First-principles data

PBEsol predicts that trigonal Pd₃AgCu₂ (P3̄m1, #164) (applied [112̄0]–[0001] shear of +3.6%) has a lowest optical phonon at the zone centre (negative if imaginary) of 45.56 cm⁻¹.
optB86b-vdW predicts that ε-Bi₂O₃ has a calculated band gap of 2.31 eV. As measured, Bi2O3 (phase not stated) has a band gap of 2.8 eV (n-type).
PBEsol predicts that Pt6MgAl (Fm-3m) has a volume of 14.7 Å³ per atom.
GFN1-xTB (tight binding) predicts that r-BN (R3m) (+1.5% biaxial strain in the (0001) plane, other dimensions held) has an energy relative to the unstrained cell of 13.37 meV/atom and a mean in-plane stress, positive in tension of 14.88 GPa.
PBEsol predicts that Ti3Se (Cmcm) has a density of states within about 0.2 eV of the Fermi level of 0.783 states/eV per atom.
SevenNet-0+D3(BJ) (machine-learned potential) predicts that monoclinic Sb₂Ti₄O₁₁ (C2/m, #12) has a volume of 12.1 Å³ per atom.
rVV10 predicts that AsOF (P21) (remark: without LO-TO splitting) has a highest zone-center phonon frequency of 721 cm⁻¹.
mBEEF predicts that monoclinic SnPbHgO₂Cl₂ (Cm, #8) has a volume of 23.3 Å³ per atom.
PBEsol predicts that trigonal In₂AlNSb₂ (P3m1, #156) (under an applied pressure of 4 GPa) has a volume of 23.9 Å³ per atom.
HSE06 gives orthorhombic CdP₂ (Pna2₁, #33) a lattice constant a of 9.939 Å, a lattice constant b of 5.439 Å, a lattice constant c of 5.208 Å, a density of 4.114 g/cm³, a mean distance to the nearest neighbour of 2.301 Å and a shortest distance from P to its first shell of neighbours of 2.170 Å. Experiment gives it a = 9.9, b = 5.408, c = 5.171 Å (diffraction, on the paper's own axes) and a density of 4.19 g/cm³ (α, single crystal, directly measured density).
GW (G0W0 from r2SCAN) predicts that monoclinic SbNTe (P2₁/c, #14) (ε_biax = +3% in the (001) plane, all other strains zero) has a calculated smallest direct gap of 1.812 eV.
HSE06 predicts that AgInSnSe4 (I-4) has a density of 5.364 g/cm³, a mean distance to the nearest neighbour of 2.577 Å, a lattice constant a of 5.978 Å, a lattice constant c of 11.39 Å and a mean distance from Se to its 3 nearest neighbours of 2.614 Å.